DFT results

According to DFT-r2SCAN, Na1 Tl2 Tm1 [#123] has a mean atomic volume of 25.6 Å^3/atom.

At the PBEsol, quasi-harmonic to first order level, Na2BaHgSb2 [P3m1] shows an average linear thermal expansion coefficient at 300 K (PBEsol) of 24.2 ppm/°C, a Grüneisen γ (PBEsol, 300 K) of 1.65 and an isochoric thermal pressure coefficient at 300 K calculated with the PBEsol functional of 2.30 MPa/K.

According to DFT-r2SCAN, BaTiO3 [I-43m] has a mean atomic volume of 13.0 Å^3/atom. When BaTiO3 (R3m) is measured, the volume is 12.84 Å³/atom (diffraction).

According to DFT-r2SCAN, Li6 Rh2 Sr1 [#191] has a maximum phonon frequency ω_max at the Gamma point (no NAC) of 529 1/cm, a lowest optic-mode frequency ω_opt,min of 56 1/cm and a vibrational frequency of strontium moving in phase with its own copies of 69 1/cm.